Calculated properties

SCAN predicts that MoTi<sub>2</sub>N<sub>3</sub> (space group P-3m1, trigonal) has a formation energy of -1.4 eV/atom. Stillinger-Weber (force field) predicts that Zn<sub>7</sub>S<sub>4</sub>Se<sub>3</sub> (space group R3m, rhombohedral) ((0001) biaxial strain, ε = -2.4%) has a total energy per atom referenced to zero strain of 10.95 meV per atom and an average in-plane stress (σ<sub>xx</sub> + σ<sub>yy</sub>)/2 (tensile > 0) of -3.725 GPa. DFT-LDA gives MgCu<sub>2</sub>Se<sub>2</sub> (space group P-4m2, tetragonal) a volume per atom of 19 A^3/atom. DFT-LDA gives wurtzite CdS (+4.5% shear, axes [11-20] and [0001]) a theoretical band-gap energy of 1.0 eV. As measured, unstrained CdS (hexagonal (wurtzite), P63mc) has a band gap of 2.44 eV (powder, UV-Vis diffuse reflectance). GGA-PBE gives La3YO6 (space group R-3) a volume per atom of 18 A^3/atom. PBE+U predicts that MnSi<sub>2</sub>O<sub>5</sub> (space group C2/c, monoclinic) has a formation energy of -2.9 eV/atom. GGA-PBEsol gives Ta<sub>3</sub>NbO<sub>10</sub> (space group Cm, monoclinic) (under biaxial strain of +1.5% in the (100) plane, other dimensions fixed) a total energy per atom referenced to zero strain of 10.20 meV per atom and an average in-plane stress (σ<sub>xx</sub> + σ<sub>yy</sub>)/2 (tensile > 0) of 8.015 GPa. GGA-PBE predicts that TaSiC2 (space group P3m1) (remark: doubtful: it includes the strain energy of another functional's geometry) has a formation energy of 0.0 eV/atom. GGA-PBE predicts that wurtzite HgTe has a density of 7.349 g cm⁻³, a mean nearest-neighbor separation of 2.886 Å, a unit-cell edge length a of 4.707 Å, a lattice parameter c of 7.728 Å and an average of the 4 shortest interatomic distances from the Hg site of 2.888 Å. Experiment gives HgTe (cubic, F-43m) a density of 8.09 g/cm³. GGA-PBEsol gives Cd<sub>5</sub>HgSe<sub>3</sub>Te<sub>3</sub> (space group Cm, monoclinic) (-0.5% [100] uniaxial strain) a theoretical band-gap energy of 0.0 eV. GGA-PBE gives Cd5HgSTe5 (space group Cm) (remark: doubtful: the gap is so narrow that the bands may be inverted) a CBM effective mass of 0.03 m0. GGA-PBEsol predicts that K2PdF4 (space group I4/mmm) (on the lattice of K2PtF4) has an average DOS within approximately ±0.2 eV of the Fermi level of 0.218 states/eV per atom. GGA-PBE predicts that Mg7MnAs4 (space group P-42m) (on the lattice of Li7MnAs4) has a magnetic moment of 0.1 μ_B/atom. GGA-PBE gives Sn<sub>2</sub>HfTiO<sub>6</sub> (space group Pmm2, orthorhombic) (in the unit cell of Pb<sub>2</sub>HfTiO<sub>6</sub>) a lowest zone-centre optic mode frequency (negative when imaginary) of -76.35 cm^-1 and an average high-frequency dielectric constant of 6.519. GGA-PBEsol gives ZrTi<sub>7</sub>N<sub>8</sub> (space group P2/m, monoclinic) a unit-cell edge length a of 5.212 Å, a b of 3.007 Å, a lattice parameter c of 9.987 Å, a density of 5.798 g cm⁻³, a mean nearest-neighbor separation of 2.102 Å and a β (conventional cell) of 99.95 deg. PBE+D3 predicts that K<sub>5</sub>PH<sub>2</sub> (space group P4/mmm, tetragonal) has a formation energy of -0.1 eV/atom.